CaAs₂P (P1̄); r²SCAN; 4s orbital population per As atom (occupied states) 1.7; occupied As 4s band centre relative to EF -11.03 eV; 4p orbital population per As atom (occupied states) 3.8; occupied As 4p band centre relative to EF -3.29 eV; 3p orbital population per P atom (occupied states) 3.4; occupied P 3p band centre relative to EF -4.76 eV
CaZn₂GaAl (Imm2); r²SCAN; absorptive part of the interband relative permittivity at 3 eV 16; absorptive part of the interband relative permittivity at 5 eV 5.5
Ca3BiP (P4/mbm); r²SCAN+rVV10; K/μ 1.53; longitudinal wave velocity 4.49 km/s; sound velocity vT (shear mode) 2.65 km/s; average sound velocity 2.94 km/s; Debye temperature θD 279 K; κ_min 0.55 W m⁻¹ K⁻¹
Cu₆Au₂Zn₃ (P1̄); r²SCAN; plasma energy 6.30 eV; root mean square (RMS) electron velocity on the Fermi surface 8.00 ×10⁵ m/s; resistivity–mean free path product (ρλ) 10.6 ×10⁻¹⁶ Ω m²; lowest Drude plasma frequency 5.81 eV; maximum plasma frequency 6.74 eV; product of bulk resistivity and mean free path (ρ0λ) along the optimal axis 9.59 ×10⁻¹⁶ Ω m²
CuTi₄S₈ (R3̄m); r²SCAN; 3d orbital population per Cu atom (occupied states) 9.7; occupied Cu 3d band centre relative to EF -2.00 eV; 3d orbital population per Ti atom (occupied states) 2.6; 3p orbital population per S atom (occupied states) 4.6; occupied S 3p band centre relative to EF -3.67 eV
C₁₂H₁₂N₆O₂ (P2₁/c); r²SCAN+rVV10; average electron effective mass 3.10 m_e
Zr₃IrAl₃ (Cmcm); r²SCAN; average volume of zirconium atoms by Bader partitioning 16.7 Å^3; average volume of iridium atoms by Bader partitioning 30.6 Å^3; average volume of aluminum atoms by Bader partitioning 16.1 Å^3
Bi₂FePd₃O₈ (P1̄); r²SCAN+U; Vzz at the Bi nucleus -30.4 ×10²¹ V/m²; EFG asymmetry parameter η at the Bi site 0.60; size of the Bi NMR quadrupolar coupling CQ 310 MHz; max. NQR freq. (Bi) 50.2 MHz; Vzz at the Fe nucleus 4.83 ×10²¹ V/m²; EFG asymmetry parameter η at the Fe site 0.65
BaPdZnSi₂ (I4̄m2); r²SCAN; size of the Pd NMR quadrupolar coupling CQ 6.29 MHz; max. NQR freq. (Pd) 1.89 MHz; Vzz at the Zn nucleus -1.07 ×10²¹ V/m²; EFG asymmetry parameter η at the Zn site 0.00; size of the Zn NMR quadrupolar coupling CQ 3.14 MHz; max. NQR freq. (Zn) 0.943 MHz
CoRhF₆ (P1̄); r²SCAN+U; energy above the convex hull 0.0 meV atom⁻¹; density ρ 4.72 g/cm³
Cs₂EuF₆ (P3̄m1); r²SCAN; ΔEf -3.13 eV per atom
Gd₃BiO₄Cl₄ (Amm2); r²SCAN; average electron effective mass 5.30 m_e
C₅H₈O₄ (C2/c); r²SCAN+rVV10; cell volume per atom 8.1 Å^3/atom; vs expt.: volume = 8.69 Å³/atom (130 K, diffraction)
K₂U₂MoO₁₀ (P2₁/c); r²SCAN; cell volume per atom 17.5 Å^3/atom; vs expt.: volume = 17.03 Å³/atom (diffraction)
TaNbC (P3m1); r²SCAN; average Bader charge of Ta 0.93 e; average Bader charge of Nb 1.01 e; average Bader charge of C -1.94 e
AcFePoO₆ (P3̄1c); r²SCAN+U; VB1–VB2 splitting in the spin channel of the VBM 0.00 eV
Mg₂PdPt₆ (P4₂/mnm); r²SCAN; plasma energy 2.98 eV; root mean square (RMS) electron velocity on the Fermi surface 3.26 ×10⁵ m/s; resistivity–mean free path product (ρλ) 20.3 ×10⁻¹⁶ Ω m²; lowest Drude plasma frequency 2.86 eV; maximum plasma frequency 3.03 eV; product of bulk resistivity and mean free path (ρ0λ) along the optimal axis 18.9 ×10⁻¹⁶ Ω m²
TaNb3Se8 (Pm); r²SCAN+rVV10; average electron effective mass 3.10 m_e
HgCd2 (I4/mmm); r²SCAN; unscreened free-carrier plasma energy ħω_p 8.01 eV; minimum unscreened ħω_p over polarizations 7.95 eV; lowest-energy plasmon 7.38 eV; −Re(ε)/Im(ε) at a wavelength of 633 nm 1.1; solar energy absorption of an opaque layer 19 %; luminous transmittance T_lum for a 10 nm thin film 15 %
Y2NiRh3 (P63/mmc); r²SCAN; shortest Ni–Rh distance 2.58 Å; shortest Y–Rh distance 3.02 Å
Cu₅ZnAl₂ (I4/mmm); r²SCAN; Vzz at the Zn nucleus 0.76 ×10²¹ V/m²; EFG asymmetry parameter η at the Zn site 0.00; size of the Zn NMR quadrupolar coupling CQ 2.25 MHz; max. NQR freq. (Zn) 0.676 MHz; Vzz at the Al nucleus -0.43 ×10²¹ V/m²; EFG asymmetry parameter η at the Al site 0.00
Al₂SbSe₄ (P4/nnc); r²SCAN+rVV10 shifted to the HSE06 gap; ordinary refractive index at 589 nm 3.28; nc(589 nm) 2.81
YBi₃S₆ (P2₁/m); r²SCAN+rVV10; splitting of the top two valence bands 0.12 eV
Ca3TaO6 (R-3); r²SCAN; μ0M 0.081 T; DOS spin polarization at EF -100 %